{"compound": "yttrium silver germanide (YAgGe)", "space_group": "No. 189", "system": "uniaxial strain ∥ [11-20]: -2%", "method": "DFT (r2SCAN)", "remark": "doubtful: the k-mesh, or the interpolation on it, may be too coarse", "density of states within about 0.2 eV of the Fermi level [states/eV per atom]": 0.102}
{"compound": "tungsten vanadium sulfide (WVS4)", "space_group": "No. 187", "method": "rev-vdW-DF2", "formation energy [eV/atom]": -1.01}
{"compound": "cubic PbTiO3", "system": "pressure: 12 GPa", "method": "DFT (PBEsol)", "remark": "doubtful", "electron effective mass [m_e]": 0.61}
{"compound": "scandium copper indium oxide (ScCu2InO4)", "space_group": "No. 12", "method": "DFT (LDA)", "formation energy [eV/atom]": -1.94}
{"compound": "LiPS3", "space_group": "C2/m", "system": "+1% uniaxial strain along [010]", "method": "SevenNet-l3i5+D3(BJ) (machine-learned potential)", "energy relative to the unstrained cell [meV/atom]": 0.172, "uniaxial stress, positive in tension [GPa]": 0.285}
{"compound": "iron cobalt zinc boride (Fe12Co10ZnB6)", "space_group": "No. 225", "method": "DFT (PBE)", "magnetic moment [μB/atom]": 1.28}
{"compound": "lithium oxide (Li2O)", "space_group": "No. 224", "measured": "Li2O (antifluorite, Fm-3m): highest zone-centre phonon = 520 cm⁻¹ (powder, Raman spectroscopy)", "method": "PET-OMAD-S (machine-learned potential)", "remark": "without LO-TO splitting", "highest zone-center phonon [cm-1]": 741}
{"compound": "GaSbSe3", "system": "freestanding sheet", "method": "AM05", "density of states within about 0.2 eV of the Fermi level [states/eV per atom]": 0.295}
{"compound": "intermetallic FeCo2Ni", "space_group": "No. 12", "system": "uniaxial strain ∥ [010]: +3%", "method": "EAM (force field)", "energy relative to the unstrained cell [meV/atom]": 3.566, "uniaxial stress, positive in tension [GPa]": 2.894}
{"compound": "Sc4GeO8", "space_group": "No. 12", "method": "DFT (PBEsol)", "calculated band gap [eV]": 3.36}
{"compound": "AsSbI6", "system": "freestanding sheet", "method": "DFT (PBE)", "lowest optical phonon at the zone centre (negative if imaginary) [cm⁻¹]": 23.63}
{"compound": "Pd2GeSi", "space_group": "No. 4", "system": "-1.6% (001) biaxial strain", "method": "DFT (PBEsol)", "lattice constant a [Å]": 4.873, "lattice constant b [Å]": 4.631, "lattice constant c [Å]": 5.324, "density [g/cm³]": 8.707, "mean distance to the nearest neighbour [Å]": 2.465, "shortest distance from Ge to its first shell of neighbours [Å]": 2.606}
{"compound": "marcasite FeTe2", "space_group": "No. 58", "system": "uniaxial strain ∥ [010]: +1%", "measured": "unstrained FeTe2 (Pnnm): volume = 21.44 Å³/atom (diffraction)", "method": "DFT (PBE)", "volume [Å³/atom]": 21.5}
{"compound": "scandium gallium nitride (Sc2GaN3)", "space_group": "No. 12", "method": "PET-MAD-S 1.6 (machine-learned potential)", "volume [Å³/atom]": 10.8}
{"compound": "rutile-type ZrO2", "system": "-1.2% (100) biaxial strain", "measured": "unstrained ZrO2 (phase not stated): electronic permittivity = 4.8 (from refractive index squared), refractive index = 2.19", "method": "DFT (PBE)", "lowest optical phonon at the zone centre (negative if imaginary) [cm⁻¹]": 119.7, "mean electronic relative permittivity": 5.070, "long-wavelength refractive index (mean over directions)": 2.252}
{"compound": "Ba2ZrTiO6", "space_group": "P4/mmm", "system": "-0.75% biaxial strain in the (001) plane", "method": "DFT (PBE)", "lattice constant a [Å]": 5.777, "lattice constant c [Å]": 4.170, "density [g/cm³]": 6.082, "mean distance to the nearest neighbour [Å]": 2.195, "shortest distance from Zr to its first shell of neighbours [Å]": 2.085, "longest distance from Zr to its first shell of neighbours [Å]": 2.102}
{"compound": "β-tin Si", "space_group": "I41/amd", "measured": "Si (Fd-3m): shear modulus = 66.6 GPa (isotropic aggregate from single-crystal data), Young's modulus = 165 GPa (single crystal, whisker), Poisson's ratio = 0.27 (298 K)", "method": "GFN1-xTB (tight binding)", "density of states within about 0.2 eV of the Fermi level [states/eV per atom]": 0.533, "mean Fermi velocity [10⁵ m/s]": 8.090, "shear modulus (Hill average) [GPa]": 67.12, "Young's modulus (Hill average) [GPa]": 169.7, "energy relative to the C2/m structure [meV/atom]": 312.3, "Poisson's ratio (Hill average)": 0.264}
{"compound": "Sc2InAlN4", "space_group": "P2/m", "method": "DFT (PBE)", "bulk modulus [GPa]": 197}
{"compound": "iron silicide (Fe3Si)", "space_group": "No. 194", "measured": "Fe3Si (Fm-3m): ordered moment = 2.2 μB (for Fe)", "method": "optB86b-vdW", "density of states within about 0.2 eV of the Fermi level [states/eV per atom]": 1.187, "spin polarisation near the Fermi level [%]": -0.30, "largest spin moment on one atom [μB]": 1.551}
{"compound": "lacunar spinel V4GaS8", "space_group": "No. 216", "measured": "V4GaS8 (R3m): ordered moment = 0.3 μB (for V, the larger of two sites' moments, at 1.5 K, by neutron diffraction, on a powder)", "method": "DFT (PBEsol)", "density of states within about 0.4 eV of the Fermi level [states/eV per atom]": 0.513, "spin polarisation near the Fermi level [%]": 5.28, "largest spin moment on one atom [μB]": 1.069}
{"compound": "strontium niobium carbide (SrNb2C2)", "space_group": "No. 10", "system": "-1% (001) biaxial strain", "method": "DFT (PBEsol)", "density of states within about 0.2 eV of the Fermi level [states/eV per atom]": 0.618, "energy relative to the unstrained cell [meV/atom]": 2.043, "mean in-plane stress, positive in tension [GPa]": -1.706}
{"compound": "nickel germanide (Ni5Ge3)", "space_group": "No. 65", "method": "MACE-MPA-0 (machine-learned potential)", "volume [Å³/atom]": 12.2}
{"compound": "cubic Cs2NaFeF6", "method": "DFT (PBEsol)", "magnetic moment [μB/atom]": 0.50}
{"compound": "zirconium titanium oxide (ZrTi3O8)", "space_group": "No. 10", "system": "-3% (010) biaxial strain", "method": "GFN1-xTB (tight binding)", "energy relative to the unstrained cell [meV/atom]": 17.85, "mean in-plane stress, positive in tension [GPa]": -10.12}